Computed values

Ca3PbHgO6 in R-3c by DD-r²SCANH with spin-orbit coupling => theoretical Eg 3.24 eV
Bi3K3Se8Sr2 in R-3m by HSE => theoretical Eg 2.05 eV
ThRhAs in P63mc by r²SCAN => theoretical Eg 0.00 eV
La2SbS5Br in Pnma by HSE => theoretical Eg 2.07 eV
beta-B2O3 in Cmc21 by DD-r²SCANH => theoretical Eg 12.79 eV [measured: B2O3 (amorphous): optical gap 7.2 eV]
Cl4LuRb in P2/c by G0W0 with spin-orbit coupling => theoretical Eg 8.48 eV
Al2MgS4 in I-4, start: r²SCAN by GW (G₀W₀@r²SCAN) => theoretical Eg 5.35 eV [measured: Al2MgS4 (Pnma): band gap 4.33 eV (single crystal, 13 K, optical absorption)]
Ac2AgMg in Fm-3m by r²SCAN => theoretical Eg 0.00 eV
BaSTe2 in Cmcm by optB86b-vdW => theoretical Eg 0.00 eV
chalcopyrite AgAlS2 in I-42d by HSE => theoretical Eg 3.19 eV [measured: band gap 3.19 eV (single crystal, 300 K, thermoreflectance)]
EuPo in Fm-3m by r²SCAN+rVV10 => theoretical Eg 0.00 eV
LaMg3Sb3 in P63/mmc by HSE => theoretical Eg 0.86 eV
GaLiS2 in I-42d by r²SCANh => theoretical Eg 4.29 eV [measured: GaLiS2 (Pna21): band gap 4.15 eV]
BrMgSbSe2 in C2/m by HSE => theoretical Eg 2.25 eV
Cs3Au2Cl in Cmcm by HSE => theoretical Eg 1.79 eV
Ca2CuFeO3S in P4/nmm by r²SCAN => theoretical Eg 1.07 eV
TaMn in P4/nmm by r²SCAN => theoretical Eg 0.00 eV
AuCl7Te in P-1 by HSE => theoretical Eg 2.65 eV
Cu2LiNaTe2 in P4mm by HSE => theoretical Eg 1.87 eV
BiBr6Cs2Tl in C2/m by r²SCAN+rVV10 => theoretical Eg 3.35 eV
AlVO4 in P2/c, no spin by r²SCAN => theoretical Eg 1.79 eV
BaBi2Ca2 in P-3m1 by evGW0 => theoretical Eg 1.97 eV
Ag2HgO2 in P43212 by HSE => theoretical Eg 1.39 eV
Ti2FeCu2 in I4/mmm by r²SCAN => theoretical Eg 0.00 eV